Computed values

We ran r2SCAN+rVV10 on orthorhombic ZrTe5(010) deposited on orthorhombic Ag3PSe4(010) (remark: this method failed a lab check: work of separation) and found that its work of separation is 0.254 J/m².
When orthorhombic ScGe(010)/cubic ScPtSb(110), lattice match 2 is calculated with r2SCAN+rVV10 with HSE06 band edges (remark: this method failed a lab check: a barrier's change between two metals on one substrate), the electron barrier is 0.859 eV and the hole barrier is -0.0815 eV.
We ran a dielectric-dependent hybrid + SOC on the junction between KNb0.5Ta0.5O3 and Y0.5Bi0.5Al0.25Sc0.75O3 on GdScO3(001) and found that its hole barrier from the first layer into the second is -1.03 eV, its theoretical first layer's gap is 3.33 eV and its theoretical second layer's gap is 4.06 eV.
We ran r2SCAN+rVV10 on tetragonal Sr4P2O(001) deposited on hexagonal WSe2(0001) and found that its work of separation is 0.451 J/m², its shortest distance across is 3.17 Å and its interface dipole is -0.770 eV.
When trirutile-type Bi2MgO6(101) deposited on trigonal SiO2(10-10) is calculated with r2SCAN+rVV10, the shortest distance across is 1.61 Å.
When trigonal SrZn2As2(10-11) deposited on SnSe(010) (Cmcm) is calculated with r2SCAN+rVV10, the work of separation is 0.590 J/m², the shortest distance across is 2.74 Å and the interface dipole is -0.272 eV.
We ran r2SCAN+rVV10 on cubic GaSb(100) deposited on MoSi2-type OsAl2(001) and found that its work of separation is 1.72 J/m², its shortest distance across is 2.55 Å and its interface dipole is 1.16 eV.
We ran r2SCAN+rVV10 on C2/m NbAs2(10-1) on I4/mcm Ta2Si(112) and found that its work of separation is 2.72 J/m², its shortest distance across is 2.44 Å and its contact potential is 1.18 eV.
We ran r2SCAN+rVV10 with HSE06 band edges on a rhombohedral SmSI(0001)/tetragonal CuGaS2(110) junction (remark: 4f levels left out) and found that its valence offset (film less substrate) is -0.598 eV and its conduction offset (film less substrate) is 0.394 eV.
We ran a dielectric-dependent hybrid + SOC on β-Al0.75Ga1.25O3/β-Ga2O3 on β-Al0.75Ga1.25O3(−201) and found that its electron barrier from the first layer into the second is -0.597 eV, its theoretical first layer's gap is 5.95 eV and its theoretical second layer's gap is 5.21 eV.
When SiO2(001) (P4_12_12) deposited on rhombohedral Al2O3(01-12) is calculated with r2SCAN+rVV10, the work of separation is 3.22 J/m², the shortest distance across is 1.68 Å and the interface dipole is 2.08 eV.
When Al0.375Ga0.625As/AlAs on AlAs(001) is calculated with HSE06 + SOC, the electron barrier from the first layer into the second is -0.173 eV, the hole barrier from the first layer into the second is 0.379 eV, the theoretical first layer's gap is 1.79 eV and the theoretical second layer's gap is 1.99 eV.
When a monoclinic TiS3(001)/trirutile-type Bi2MgO6(110) junction is calculated with r2SCAN+rVV10 with HSE06 band edges, the valence offset (film less substrate) is 0.968 eV and the conduction offset (film less substrate) is 0.985 eV.
When barium zinc oxysulfide [Cmcm, No. 63] is calculated with DFT (r2SCAN), the volume is 19.5 Å³ per atom. When it is measured, the volume is 19.47 Å³/atom (240 K, diffraction).
We ran r2SCAN+rVV10 on tetragonal MoO2(101) deposited on hexagonal Ru(0001), lattice match 3 and found that its work of separation is 3.66 J/m² and its shortest distance across is 2.03 Å.
We ran r2SCAN with HSE06 band edges on a Mo/AlGaAs2(001) Schottky junction (remark: this method failed a lab check: a barrier's change between two contacts on one III–V crystal; this method failed a lab check: a barrier's change between two nitrides or other such compounds on Si or Ge) and found that its electron barrier is 0.975 eV and its hole barrier is 0.764 eV.
We ran r2SCAN+rVV10 on a bilayer of NbOCl2 (remark: this method failed a lab check: normal stiffness) and found that its normal stiffness is 40.5 GPa/nm.
We ran r2SCAN with hybrid band edges on an a-Be0.8Zr0.2O1.2/4H-SiC gate stack (remark: a learned potential made the glass) and found that its hole barrier is 2.47 eV.
When P63/mmc PtSb(10-10) on Pa-3 MgTe2(110) is calculated with r2SCAN+rVV10 with HSE06 band edges (remark: this method failed a lab check: a barrier's change between two metals on one substrate), the electron barrier is 0.983 eV and the hole barrier is 0.759 eV.
We ran dielectric-dependent PBE0 on an a-Nd0.9Zr0.1O1.13N0.28/GaN gate stack (remark: a learned potential made the glass; 4f levels left out) and found that its theoretical insulator gap is 3.56 eV.
We ran r2SCAN+rVV10 on cubic SrHg(110) deposited on hexagonal MoC(10-10) and found that its work of separation is 2.28 J/m², its shortest distance across is 2.43 Å and its contact potential is -2.42 eV.
We ran r2SCAN+rVV10 on rhombohedral GeTe(11-20) deposited on orthorhombic Si2CN4(100) and found that its work of separation is 0.637 J/m², its shortest distance across is 1.92 Å and its interface dipole is -0.849 eV.
We ran r2SCAN+rVV10 with HSE06 band edges on P3221 SiO2(10-10) on F-43m ZnSe(110) and found that its valence offset (film less substrate) is -3.06 eV and its conduction offset (film less substrate) is 2.46 eV.
We ran r2SCAN+rVV10 with HSE06 band edges on Pm-3m RuAl(100) on F-43m GaP(100), fit 2 (remark: this method failed a lab check: a barrier's change between two metals on one substrate) and found that its electron barrier is 1.08 eV and its hole barrier is 1.13 eV.
We ran r2SCAN+rVV10 with HSE06 band edges on a cubic TlBr(100)/cubic SrTiO3(100) junction, lattice match 2 and found that its valence offset (film less substrate) is 1.97 eV and its conduction offset (film less substrate) is 0.481 eV.
We ran r2SCAN+rVV10 on hexagonal YB2(11-20) deposited on monoclinic Al2O3(100) (remark: this method failed a lab check: work of separation) and found that its work of separation is 1.03 J/m².
When R3m GeTe(11-20) on P63/mmc BN(0001) is calculated with r2SCAN+rVV10 with HSE06 band edges, the valence offset (film less substrate) is 2.14 eV and the conduction offset (film less substrate) is -2.67 eV.
When rhombohedral Bi2Se3(0001) deposited on t-HfO2(101) is calculated with r2SCAN+rVV10, the work of separation is 0.311 J/m², the shortest distance across is 3.07 Å and the interface dipole is -0.237 eV.
We ran DFT (r2SCAN) on a Ti3Hf/a-HfSiO4 stack (remark: a learned potential made the glass) and found that its work function of the parted electrode is 3.47 eV and its unrelaxed work of separation is 3.32 J/m².
When Fm-3m PbS(100) on P-4m2 InGaAs2(100) [zincblende (110)], fit 4 is calculated with r2SCAN+rVV10 with HSE06 band edges, the valence offset (film less substrate) is -0.194 eV and the conduction offset (film less substrate) is -0.310 eV.
When Pnma GeSe(100) on Pnma CuSbS2(001) is calculated with r2SCAN+rVV10, the work of separation is 0.439 J/m², the shortest distance across is 2.44 Å and the interface dipole is -0.185 eV.
When P213 FeSi(100) on I-42d AgGaSe2(101) is calculated with r2SCAN+rVV10, the work of separation is 1.36 J/m², the shortest distance across is 2.28 Å and the interface dipole is 0.000777 eV.